First-principles data

Tl4SiGeS10 (No. 1) was studied in PET-OMat-S (machine-learned potential), where its volume equals 31 Å3/atom. Within GFN1-xTB (tight binding), wurtzite AlAs (+1% uniaxial strain along [0001]) is found to have a volume of 22 Å3/atom. Measurements on unstrained AlAs (F-43m) find a volume of 22.67 Å³/atom (diffraction). Within PBEsol, SrPdAgAsSb (No. 129) is found to have a volume of 22 Å3/atom. Within PET-OMAD-S (machine-learned potential), MgRh4Al3 (No. 65) (+0.5% biaxial strain in the (001) plane) is found to have a volume of 13 Å3/atom. Within MACE-MPA-0 (machine-learned potential), Au8Ba2Bi3As (No. 6) (remark: doubtful: it relaxed to a cell whose proportions differ from the given one's by over 8%) is found to have a volume of 26 Å3/atom. Mg3Hg2SeTe4 (R3m) (+2% biaxial strain in the (0001) plane) was studied in HSE06, where its volume equals 34 Å3/atom. Within SevenNet-l3i5 (machine-learned potential), Mn2CoGe (F-43m) (at 4 GPa) is found to have a volume of 12 Å3/atom. Be2CuScTe4 (No. 121) was studied in HSE06, where its volume equals 26 Å3/atom.